Calculated properties

KNa2VBr6 in R3 by DFT-HSE06 → calculated smallest direct gap 2.86 eV
double perovskite NbScSr$_{2}$O$_{6}$ in P2$_{1}$/c, monoclinic by DFT-r2SCAN → calculated smallest direct gap 3.56 eV
NaTi$_{2}$As$_{3}$O$_{12}$ in R$\bar{3}$c, rhombohedral by DFT-HSE06 → calculated smallest direct gap 4.33 eV, calculated energy gap including spin-orbit interaction 4.33 eV
InBa$_{2}$SbSe$_{5}$ in Cmc2$_{1}$, orthorhombic by DFT-HSE06 → calculated smallest direct gap 2.03 eV, calculated energy gap including spin-orbit interaction 1.45 eV, calculated lowest direct bandgap including spin-orbit interaction 1.97 eV [measured: band gap 1.92 eV (powder)]